Simulation summary

Zr3Pt (space group Pm-3n) by DFT-PBEsol (remark: without LO-TO splitting) => highest-frequency Γ mode without LO–TO splitting 245 1/cm
α-Ga2O3 (space group R-3c), +3% biaxial strain in the (10-10) plane by DFT (r2SCAN) => cell length c 13.88 Å, crystallographic density D_x 6.175 g/cm^3, mean nearest-neighbor separation 1.937 Å, shortest Ga–neighbor distance in the first coordination shell 1.934 Å, d_max from Ga to its first coordination shell 2.142 Å, strain component in the direction normal to (10-10) -2.192 % [lab value: unstrained Ga2O3 (R-3c): a = 4.982, c = 13.433 Å (powder); unstrained Ga2O3 (α, R-3c): density = 6.44 g/cm³ (X-ray density)]
Sr2Bi2O7 (space group Imma), -2.4% [001] uniaxial strain by DFT-PBEsol => wavenumber of the lowest-lying optical phonon at the Brillouin zone centre (negative if imaginary) 32.51 1/cm
Cl (space group R-3m) by HSE06+D3 (remark: doubtful: two programs disagree under rVV10) => theoretical bandgap 3.64 eV
Hf2SnN MAX phase by MACE-MPA-0 (machine-learned potential) => wavenumber of the lowest-lying optical phonon at the Brillouin zone centre (negative if imaginary) 48.24 1/cm
RbAgH2I4 (space group I222) by DFT (r2SCAN) => crystallographic density D_x 4.183 g/cm^3, mean nearest-neighbor separation 2.273 Å, unit-cell edge length a 6.755 Å, lattice constant b 8.821 Å, cell length c 9.368 Å, I-site bond distance averaged over the first neighbor shell 1.924 Å
BaAuZnIn (space group R3m) by DFT (r2SCAN) => (ρλ)_ab 14.95 10⁻¹⁶ Ω m², product of resistivity and electron mean free path along the c direction 23.55 10⁻¹⁶ Ω m²
CuSc2ZrO (space group P4/mmm) by MS2 => enthalpy of formation -1.24 eV per atom